Computed values

At the DFT-r2SCAN level, tetragonal ordered ZnGe$_{0.5}$Si$_{0.5}$N$_2$ in I$\bar{4}$ (under biaxial strain of -3% in the (001) plane) shows an energy difference ΔE with respect to the unstrained lattice of 17.34 meV per atom and a direction-averaged in-plane stress σ$_{ip}$ (positive for tension) of -8.825 GPa. According to HSEsol+SOC, orthorhombic titanium molybdenum boride TiMo$_3$B$_4$ in Pmm2 (with the lattice vectors of TiNb$_3$B$_4$) has a calculated bandgap of 0.00 eV. At the DFT-HSE06 level, tetragonal cesium cobalt phosphide CsCo$_2$P$_2$ in I4/mmm shows a cell volume per atom of 19.2 A^3/atom. According to DFT-PBEsol, rhombohedral BeCd$_3$S$_3$Te in R3m has a cell volume per atom of 23.7 A^3/atom. At the DFT-r2SCAN level, tetragonal Zn$_5$AuCu$_2$ intermetallic in I4/mmm shows a heat of formation of -0.09 eV per atom. At the DFT-r2SCAN level, Y2ScRh3 in P4/mmm shows a resistivity ρ at 300 K of 5.2 μΩ cm. At the r2SCAN+SOC level, WSi2 in Fmmm shows a cell volume per atom of 13.4 A^3/atom. In the lab, WSi2 (I4/mmm) shows a volume of 13.48 Å³/atom (diffraction). At the DFT-r2SCAN level, tetragonal Ir$_3$PtGa$_4$ intermetallic in P4/mmm shows an electronic density of states near the Fermi level (within about 0.2 eV) of 0.211 states/eV per atom.